Computed values

SnGeSi6 (P1), P1 order with 56% unlike pairs by GFN1-xTB (tight binding) → atomic volume 23.3 A^3/atom
Au4C3 (R-3m, No. 166) by PBE+D3(BJ) → atomic volume 14.3 A^3/atom
daubréelite (Cr2FeS4) by r2SCAN → atomic volume 17.6 A^3/atom; vs experiment: volume = 17.83 Å³/atom (diffraction)
MgSeTeZn (Pmm2, No. 25) by WC → atomic volume 28.1 A^3/atom